Simulation summary

crystal	space group	system	theory	remark	result	measured
V2Al	Cmcm	-	GGA-PBEsol	-	average volume per atom 13.6 Å3/atom	-
intermetallic Pt2CoNiAl6	Pm, No. 6	under biaxial strain of +4.5% in the (001) plane	GGA-PBEsol	-	average volume per atom 15.5 Å3/atom	-
MnAgCuAl	F-43m	+2% biaxial strain in the (001) plane, other dimensions held	GGA-PBEsol	-	⟨d_NN⟩ 2.670 Å; shortest Ag–X distance (X in the first shell) 2.670 Å; maximum first-shell Ag–neighbour separation r_max 2.670 Å	-
Sr2YBiO2Te3	Cm, No. 8	-	HSE	-	average distance from the Y site to its first coordination shell 2.032 Å	-
rubidium cesium oxide (RbCsO6)	Cmmm, No. 65	-	MACE-MPA-0 (machine-learned potential)	doubtful: it relaxed to a cell whose proportions differ from the given one's by over 8%	lowest Γ-point phonon frequency excluding acoustic modes (imaginary reported as negative) -62.08 1/cm	-
KTaO3	Pm-3m	+1% biaxial strain in the (110) plane, other dimensions held	HSE	-	computed smallest direct gap 4.070 eV; total energy per atom referenced to zero strain 3.641 meV/atom; avg. in-plane stress (+ = tension) 4.891 GPa	unstrained KTaO3 (Pm-3m): smallest direct gap 4.35 eV (single crystal, spectroscopic ellipsometry)
Li3VO4	I4/mmm	-	HSE	-	ΔH_f -2.24 eV atom⁻¹	-
intermetallic La3In2Ga	P-3m1, No. 164	-	GGA-PBEsol	-	elastic stiffness constant C33 111.7 GPa; elastic stiffness constant C44 20.54 GPa; Poisson's ratio (Hill) 0.317; longitudinal acoustic velocity (polycrystalline average) 3.505 km/s; transverse sound velocity v_t of the polycrystalline aggregate 1.813 km/s; θ_D from elastic constants 198.4 K	-
intermetallic Zr2Rh2GaAl	P-6m2, No. 187	-	GGA-PBEsol	-	elastic stiffness constant C33 206.3 GPa; elastic stiffness constant C44 45.26 GPa; Poisson's ratio (Hill) 0.339; longitudinal acoustic velocity (polycrystalline average) 5.356 km/s; transverse sound velocity v_t of the polycrystalline aggregate 2.645 km/s; θ_D from elastic constants 349.7 K	-
indium monosulfide (InS)	Pnnm, No. 58	-3% strain applied along the [100] axis	r²SCAN	-	electron effective mass 0.34 mₑ	unstrained InS (orthorhombic, Pnnm): electron mass 0.4 m_e
VWCN	P3m1	-1.6% uniaxial strain along [1-100]	MACE-MPA-0 (machine-learned potential)	-	total energy per atom referenced to zero strain 2.316 meV/atom; uniaxial stress (tension positive) -4.964 GPa	-
magnesium hafnium zirconium nitride (Mg2HfZrN4)	P2/m, No. 10	-	GGA-PBEsol	-	unit-cell parameter a 5.424 Å; b 3.186 Å; cell parameter along the c axis 5.518 Å; density 6.929 g/cm³; ⟨d_NN⟩ 2.217 Å; conventional-cell β 109.8 °	-